First-principles data

As substituting for Te (next to 4 Cd) in cadmium mercury telluride (Cd3Hg2Te5) in Cm, #8 (1 in 15) was studied in vdW-DF2, where its theoretical occupied-unoccupied gap equals 0.000 eV. A (11-20)-oriented surface of molybdenum carbide (Mo2C) in R-3m, #166 (8.9 Å film) was studied in PET-OMat-S (machine-learned potential), where its surface energy σ equals 2.89 J/m^2. In the lab, Lu2BiO2 (I4/mmm) shows a band gap of 0 eV (ThCr2Si2 type, a metal, no gap). Within rMS-RPBEl, lutetium bismuth oxide (Lu2BiO2) in I4/mmm, #139 is found to have a theoretical energy gap of 0.00 eV. Within r2SCAN+SOC, a (10-10)-oriented surface of La-Rh-Pt-Sn compound La3RhPt2Sn3 in P-62m, #189 (13.1 Å film) (remark: doubtful: it includes the strain energy of another functional's geometry) is found to have a surface energy σ of 1.18 J/m^2. A neutral O vacancy in SrPb2O2Cl2 in C2/m (28-atom cell, from the pure elements) was studied in rVV10, where its defect formation energy equals 3.99 eV. Within GGA-PBEsol, a (100)-oriented surface of Ta-Pt-Ni compound TaPt2Ni in Pmmn, #59 (11.0 Å film) is found to have a DOS within ~0.2 eV of EF of 0.514 states/eV per atom. magnesium silver titanium selenide (MgAg2TiSe4) in I-4, #82 was studied in GGA-PBEsol, where its B0 equals 55 GPa. As substituting for Bi in Pt5GaBi in P4/mmm (1 in 4) was studied in TM, where its substitution energy E_sub equals -0.14 eV. Within HSE12s, Mn substituting for Pt in Pt-Au-Ag-Zn compound PtAuAgZn in P4mm, #99 (1 in 8) is found to have a DOS within ~0.4 eV of EF of 0.239 states/eV per atom, a spin polarisation near the Fermi level of -3.42 %, a total spin magnetic moment of the cell of 4.66 μB and a largest single-site spin moment (m_max) of 4.630 μB. A sheet of SrGe2P2 in R-3m (1 layer) was studied in BEEF-vdW, where its electron affinity χ equals 3.81 eV. Au4Ag3In2 in C2/m was studied in r²SCAN, where its minimum interatomic distance equals 2.912 Å. A (101)-oriented surface of Ru-Fe-Ir compound Ru4FeIr4 in I4/mmm, #139 (10.2 Å film) was studied in GGA-PBEsol, where its DOS within ~0.2 eV of EF equals 1.238 states/eV per atom, its spin polarisation near the Fermi level equals 0.86 % and its largest single-site spin moment (m_max) equals 2.475 μB. A (10-11)-oriented surface of lanthanum platinum aluminum silicide (La2PtAl6Si4) in R-3m, #166 (7.2 Å film) was studied in mBEEF, where its DOS within ~0.2 eV of EF equals 0.287 states/eV per atom. Within HSE03, a (100)-oriented surface of Ta-W compound TaW6 in I4/mmm, #139 (6.3 Å film) is found to have an E_vac − EF of 4.07 eV. Within r²SCAN, a neutral vacancy on the Zr sublattice in Zr-Cr-Al compound ZrCr2Al4 in I4/mmm, #139 (28-atom cell) (remark: doubtful: the cells may differ in a second way, such as a distortion that only some of them made, so their differences needn't come from the stated change) is found to have a DOS within ~0.4 eV of EF of 0.658 states/eV per atom. A sheet of HgTeCl in P-1 (1 layer) was studied in r2SCAN+D3(BJ), where its E_form equals -0.36 eV atom⁻¹. As measured, GeCu2O4 (I41/amd) has an ordered moment of 0.89 μB (for Cu, 2 K, neutron powder diffraction). Within r2SCAN+rVV10, spinel GeCu2O4 in I41/amd, #141 is found to have a largest single-site spin moment (m_max) of 0.687 μB. A (11-20)-oriented surface of titanium cobalt nickel silicide (Ti2CoNi2Si4) in P3m1, #156 (3.8 Å film) was studied in BEEF-vdW, where its theoretical energy gap equals 0.00 eV. the Mn-Co-Al compound MnCo4Al5 in P4/mmm, #123 was studied in optPBE-vdW, where its DOS within ~0.2 eV of EF equals 0.468 states/eV per atom, its spin polarisation near the Fermi level equals -18.72 % and its largest single-site spin moment (m_max) equals 1.890 μB. Within PBEsol+DMFT, a sheet of iron rhodium selenide (FeRhSe2) in P-4m2, #115 (1 layer) is found to have a maximum long-time d-shell magnetic moment in the paramagnetic phase of 0.410 μB, a largest instantaneous d-electron local moment of 1.958 μB and a quasi-particle mass in units of the bare band mass of 1.389. Within r²SCAN, a neutral Se interstitial in MgScSe2 in P-3m1 (36-atom cell, from the pure elements) is found to have a defect formation energy of 1.41 eV. The (11-20) surface of CsTlO2 in R-3m (5.3 Å film) was studied in revTPSS, where its electron affinity χ equals 2.15 eV. Within MS0, Sb substituting for Li in layered LiNbO2 (1 in 8) is found to have a total spin magnetic moment of the cell of 1.999 μB and a largest single-site spin moment (m_max) of 0.522 μB. A (010)-oriented surface of Ru-Ga-Al compound Ru3GaAl2 in Cmmm, #65 (19.0 Å film) was studied in HSE03, where its theoretical energy gap equals 0.00 eV. Within MACE-MPA-0 (machine-learned potential), AgSeO3 in P21/m, #11 (remark: doubtful: it includes the strain energy of another functional's geometry) is found to have an E_form of -0.57 eV atom⁻¹. A (101)-oriented surface of Cr-Cu-Al compound CrCuAl in P4/nmm, #129 (8.3 Å film) was studied in r²SCAN, where its DOS within ~0.2 eV of EF equals 0.593 states/eV per atom. A (11-20)-oriented surface of magnesium platinum silicide (Mg4PtSi2) in R-3m, #166 (4.4 Å film) was studied in HISS, where its DOS within ~0.2 eV of EF equals 0.300 states/eV per atom. A (001) film of Mg-Pd-Bi compound Mg4PdBi (about 10 Å thick (on the ordered crystal's own axes), with Cd for the outermost Mg) was studied in GGA-PBEsol, where its mean NN distance equals 2.706 Å, its thickness excluding van der Waals radii equals 8.454 Å and its separation between a replacement atom and the closest atom in the rest of the thin film equals 2.776 Å. Within r²SCAN, a (110)-oriented surface of rock salt SrS in Fm-3m, #225 (4.2 Å film) is found to have an electron affinity χ of 1.58 eV. Within HISS, a (100)-oriented surface of silver copper tin telluride (Ag2CuSnTe4) in I-42m, #121 (9.2 Å film) is found to have a DOS within ~0.2 eV of EF of 0.295 states/eV per atom. A (100)-oriented surface of titanium vanadium silicide (Ti2VSi2) in P4/mbm, #127 (6.4 Å film) was studied in PBEsol+SOC, where its net magnetic moment μ equals 0.38 Bohr magnetons per atom. Within GGA-PBEsol, a (100)-oriented surface of Sr-Rh-Bi compound SrRhBi in P21/m, #11 (10.9 Å film) is found to have a DOS within ~0.2 eV of EF of 0.433 states/eV per atom.